Computed values

r²SCAN run on Zn₃(PO₄)₂·H₂O (P2₁/c, monoclinic) finished: ΔE_f = -1.94 eV per atom; vs measured: Zn3(PO4)2(H2O)1 (phase not stated): formation enthalpy -3211.7 kJ/mol (298 K)
r²SCAN run on CaPd5Sn3 (Cmcm) finished: N(E_F) with SOC = 0.40 per eV per atom
r²SCAN run on Y6SbP3S2 (C2/m) finished: absolute value of the nuclear quadrupole coupling constant of sulfur = 1.09 MHz, highest ν_NQR(S) = 0.558 MHz
r2SCAN with spin–orbit coupling run on Cs4SnGe3Br12 (Im-3m) finished: spin splitting ΔE_VB = 0.00 meV, linear-in-k valence-band spin-splitting parameter = 0.00 eV Å, conduction-band split-off energy = 0.26 eV, spin splitting Δ_CB = 0.00 meV, conduction band spin splitting parameter α_c = 0.00 eV Å
r²SCAN run on La2HfFe9 (R-3m) finished: lanthanum electric field gradient (V_zz) = -17.9 ×10²¹ V/m², electric field gradient asymmetry η at the lanthanum nucleus = 0.00, absolute value of the nuclear quadrupole coupling constant of lanthanum = 89.0 MHz, highest ν_NQR(La) = 19.1 MHz, hafnium electric field gradient (V_zz) = 20.7 ×10²¹ V/m², electric field gradient asymmetry η at the hafnium nucleus = 0.00
r²SCAN run on Pa2Pu3ZrN6 (C2/m) finished: zirconium electric field gradient (V_zz) = 1.45 ×10²¹ V/m², electric field gradient asymmetry η at the zirconium nucleus = 0.18, absolute value of the nuclear quadrupole coupling constant of zirconium = 6.18 MHz, highest ν_NQR(Zr) = 1.84 MHz
r2SCAN+U run on Fe₂PaVO₈ (I4̄m2, tetragonal) finished: minimum iron–oxygen bond distance d_min = 1.83 angstrom, minimum vanadium–oxygen bond distance d_min = 1.88 angstrom, minimum protactinium–oxygen bond distance d_min = 2.08 angstrom
GW (G0W0@r2SCAN) run on rock-salt AlN finished: calculated minimum direct band gap = 8.00 eV, Z(VBM) = 0.82, QP renormalization factor Z_CBM = 0.85; vs measured: AlN (F-43m): smallest direct gap 5.93 eV (film, spectroscopic ellipsometry)
r2SCAN+U run on LaNp₂O₆ (P1̄, triclinic) finished: volume = 13.8 A^3/atom
r²SCAN run on Cu₃ZnGe (P1̄, triclinic) finished: average atomic basin volume of copper from Bader analysis = 12.5 Å3, average atomic basin volume of zinc from Bader analysis = 12.4 Å3, average atomic basin volume of germanium from Bader analysis = 16.9 Å3
r²SCAN run on φ-AgIn₂ (I4/mcm, tetragonal) finished: bandwidth of hyperbolic dispersion = 0.00 eV, average interband contribution to Im(ε) in the 800–2500 nm range = 51
r²SCAN run on Ti2Nb2In (C2/m) finished: mean net atomic charge of Ti from Bader analysis = 0.81 e, mean net atomic charge of Nb from Bader analysis = -0.30 e, mean net atomic charge of In from Bader analysis = -1.02 e
r²SCAN run on Y₆Cu₈P₈O₃ (C222, orthorhombic) finished: electronic DOS at the Fermi energy = 0.17 per eV per atom
r²SCAN run on Hf₃Ti₃CoAs₂ (P6̄2m, hexagonal) finished: imaginary part of the interband dielectric function at 0.5 eV = 62, imaginary part of the interband dielectric function at 0.75 eV = 42, imaginary part of the interband dielectric function at 1 eV = 28, imaginary part of the interband dielectric function at 1.25 eV = 36, imaginary part of the interband dielectric function at 1.5 eV = 28, imaginary part of the interband dielectric function at 2 eV = 18
r²SCAN run on Mn₄AlGeC₂ (P6̄m2, hexagonal) finished: orbital-resolved DOS at E_F for Mn 3d (eV⁻¹ per Mn atom) = 0.71, orbital-resolved DOS at E_F for Al 3p (eV⁻¹ per Al atom) = 0.15, orbital-resolved DOS at E_F for Ge 4s (eV⁻¹ per Ge atom) = 0.039, orbital-resolved DOS at E_F for Ge 4p (eV⁻¹ per Ge atom) = 0.21, orbital-resolved DOS at E_F for C 2p (eV⁻¹ per C atom) = 0.16
r²SCAN run on LaNi₂Pt₃ (P6/mmm, hexagonal) finished: minimum nickel–platinum bond distance d_min = 2.55 angstrom, minimum lanthanum–nickel bond distance d_min = 3.10 angstrom